Simulation summary

1. trigonal HgCdMgSe3 in P3m1: PBE calculated energy gap 0.28 eV
2. monoclinic V2NbTaO10 in Pm, +2% uniaxial strain along [010]: HSE03 calculated energy gap 2.54 eV
3. LiAsO3 in R-3c: GLLB-SC calculated energy gap 4.99 eV
4. rhombohedral Tl8C4Te2SeS in R3m, +1% biaxial strain in the (11-20) plane: HSE06 calculated energy gap 0.19 eV
5. orthorhombic ordered Sn0.125Ge0.125Si0.75 in Amm2, +0.8% uniaxial strain along [010]: r²SCAN calculated energy gap 0.23 eV
6. tetragonal Ga6P5As in P-4m2, +0.5% uniaxial strain along [100]: HSE06@PBE calculated energy gap 2.09 eV
7. RuCuAl2 in Cmme, -1.2% uniaxial strain along [100]: WC calculated energy gap 0.00 eV
8. PbGeS2Se2, isolated sheet, on the lattice of SnGeS2Se2: PBEsol calculated energy gap 0.00 eV
9. orthorhombic Zr2SrBaO6 in Pmm2: PBEsol calculated energy gap 3.24 eV
10. Sb6STe8, isolated sheet, +2.4% biaxial strain in its plane: HSE03 calculated energy gap 0.65 eV
11. orthorhombic FeAgO2 in Cmcm: PBE+U calculated energy gap 1.23 eV; vs observed: FeAgO2 (3-layer polytype, R-3m): optical gap 1.82 eV (powder, diffuse reflectance)
12. NiO2, isolated sheet, +3% biaxial strain in its plane: PW91 calculated energy gap 1.13 eV
13. GaAlO3 in R3c: GW (G0W0 from PBE) calculated energy gap 5.73 eV; vs observed: GaAlO3 (alloy, R-3c): band gap 6.45 eV (film, XPS energy-loss onset)
14. α-LiAlO2 in R-3m, at 6 GPa: HSE06@PBE calculated energy gap 8.44 eV
15. cubic ZrCd2SiO6 in Fm-3m, on the lattice of Cd2TiSiO6: PBEsol calculated energy gap 0.24 eV
16. Ca3SnI8 in P3m1, -1% biaxial strain in the (0001) plane: HSE06@PBE calculated energy gap 2.74 eV
17. As2S3, isolated sheet, +2% uniaxial strain in its plane, at right angles to a shortest lattice vector: PBE+D3(BJ) calculated energy gap 2.20 eV
18. cubic BaTiO3 in Pm-3m, at 4 GPa, started as Imma: HSEsol calculated energy gap 3.27 eV; vs observed: BaTiO3 (Pm-3m) at ambient pressure: band gap 3.41 eV (thermal gap from high-temperature equilibrium conductivity (above 600 C), conductivity minimum vs PO2)
19. cubic SnInAu in F-43m: PBEsol calculated energy gap 0.00 eV
20. tetragonal PbRu2SrO6 in P4/mmm, at 2 GPa: HSEsol calculated energy gap 0.00 eV
21. monoclinic Ni2BaAs2 in C2/m, +2.4% biaxial strain in the (001) plane, other dimensions held: PBE calculated energy gap 0.00 eV; vs observed: unstrained Ni2BaAs2 (C2/m): band gap 0 eV (a metal, no gap)
22. trigonal Zr2HfPb3S9 in P3m1: r²SCAN calculated energy gap 1.06 eV
23. Li2NbBiO6 in R3, R3 order with 46% unlike pairs: SCAN calculated energy gap 1.84 eV
24. rhombohedral InCuO2 in R3m, -1.5% uniaxial strain along [11-20]: PBEsol calculated energy gap 0.00 eV
25. rhombohedral ordered Ge0.5Si2.5N4 in R-3m, -1.5% biaxial strain in the (0001) plane: PBEsol calculated energy gap 2.52 eV
26. rhombohedral VNb2HfC4 in R3m: optB88-vdW calculated energy gap 0.00 eV
27. monoclinic PtNiFe2B4 in Pm, -3% biaxial strain in the (001) plane: PBEsol calculated energy gap 0.00 eV
28. B12PbGe in P4/mmm: LDA calculated energy gap 0.44 eV
29. orthorhombic Al3Cu3MoW in Pmm2, +0.8% uniaxial strain along [100]: PBE calculated energy gap 0.00 eV
30. Ca2TiSnO6 in P4/mmm, on the lattice of Sr2TiSnO6: PBE calculated energy gap 1.74 eV
31. trigonal InGaBN3 in P3m1: r²SCAN calculated energy gap 1.04 eV
32. monoclinic AlGaSc2N4 in Cm: LDA calculated energy gap 0.90 eV